Computed values

compound	symmetry	case	expt.	theory	remark	result
trigonal Ce<sub>2</sub>HfO<sub>6</sub>	P-3m1	-3% [0001] uniaxial strain	-	DFT-LDA	-	theoretical minimum vertical band gap 1.787 eV
orthorhombic Co<sub>8</sub>GeSiY<sub>2</sub>	Immm	-	-	PBEsol+DMFT	-	long-time d-shell moment in the paramagnet (maximum over sites) 0.666 μ_B; max. instantaneous d moment 1.550 μ_B; effective mass enhancement 2.154
rhombohedral CrN<sub>5</sub>Ti<sub>3</sub>V	R3m	under biaxial strain of +2% in the (0001) plane, other dimensions fixed	-	HSE06 hybrid DFT	-	net magnetization 0.38 μ_B/atom
orthorhombic AlCoRuW	Pmmm	-	-	DFT-LDA	-	softest optical mode frequency at q = 0 (negative if unstable) 93.58 cm-1
epsilon-dititanium nitride	P4<sub>2</sub>/mnm	biaxially strained by +1.2% in the (100) plane	unstrained Ti2N (P42/mnm): volume = 12.37 Å³/atom (diffraction)	HSE06 hybrid DFT	-	volume 12.2 Å3/atom
trigonal Fe<sub>2</sub>Mn<sub>3</sub>Pt	P-3m1	biaxially strained by -1.2% in the (0001) plane	-	DFT-LDA	-	net magnetization 1.79 μ_B/atom
rhombohedral AgAlF<sub>6</sub>	R-3	-	-	DFT (PBEsol)	-	volume 11.9 Å3/atom
trigonal AsO<sub>6</sub>PtTl	P312	-	-	TM	-	volume 11.8 Å3/atom
tetragonal AsB<sub>4</sub>P<sub>3</sub>	I-42m	-3% [001] uniaxial strain	-	QSGW	-	theoretical E<sub>gap</sub> 1.55 eV
orthorhombic AsCaFePRh	Imm2	+0.75% shear deformation between [010] and [001]	-	HSE06 hybrid DFT	-	electronic density of states near the Fermi level (within about 0.2 eV) 0.287 states/eV per atom
tetragonal AlMn<sub>2</sub>Si	I4/mmm	ferromagnetic (001) planes stacked antiferromagnetically	-	r2SCAN meta-GGA	-	theoretical E<sub>gap</sub> 0.00 eV
C8H14O4	P1	+0.5% biaxial strain in the (010) plane	unstrained C8H14O4 (P1): volume = 8.53 Å³/atom (296 K, diffraction)	rVV10	-	volume 8.1 Å3/atom
monoclinic Au<sub>4</sub>V	C2/m	biaxially strained by +2% in the (100) plane	-	DFT (PBEsol)	-	volume 16.6 Å3/atom
trigonal Pt<sub>2</sub>S<sub>4</sub>Se<sub>2</sub>Sn	P3m1	biaxially strained by +0.75% in the (0001) plane	-	mBEEF	-	theoretical E<sub>gap</sub> 0.88 eV
monoclinic Pb<sub>2</sub>O<sub>3</sub> (dilead trioxide)	P2<sub>1</sub>/c	-	formation enthalpy = -491.7 kJ/mol (298 K)	HSE06 hybrid DFT	-	ΔH<sub>f</sub> -0.93 eV per atom
BeZnSeTe	Pmm2	-2% biaxial strain in the (010) plane	-	AM05	-	theoretical minimum vertical band gap 1.213 eV
monoclinic Cu<sub>2</sub>HfSe<sub>3</sub>	C2/m	-	-	PET-OMat-S (machine-learned potential)	without LO-TO splitting	ω<sub>max</sub>(Γ) 240 cm-1
tetragonal FeNaS<sub>2</sub>	I-42d	-	-	r2SCAN meta-GGA	-	net magnetization 0.00 μ_B/atom
tetragonal GeInLiSe<sub>4</sub>	I-4	-	-	WC	-	θ<sub>D</sub> from the mean sound velocity 205.3 K
monoclinic Pd<sub>3</sub>Se<sub>4</sub>	C2/m	-1.5% [100] uniaxial strain	-	PBEsol+DMFT	-	long-time d-shell moment in the paramagnet (maximum over sites) 0.056 μ_B; max. instantaneous d moment 0.931 μ_B; effective mass enhancement 1.059
orthorhombic Ag<sub>2</sub>AsCs<sub>4</sub>P	Amm2	-	-	r2SCAN meta-GGA	-	ΔH<sub>f</sub> -0.45 eV per atom
A15 GeV<sub>3</sub>	Pm-3n	+1.12% shear deformation between [001] and [110]	unstrained GeV3 (Pm-3n): band gap = 0 eV (a metal, no gap)	HSE12	-	theoretical E<sub>gap</sub> 0.00 eV
rhombohedral Al<sub>4</sub>Ni<sub>2</sub>Pt	R-3m	-	-	SevenNet-l3i5 (machine-learned potential)	-	ΔH<sub>f</sub> -0.56 eV per atom
CdAsI	P21/m	-	-	r2SCAN+D3(BJ)	-	compression modulus 21 GPa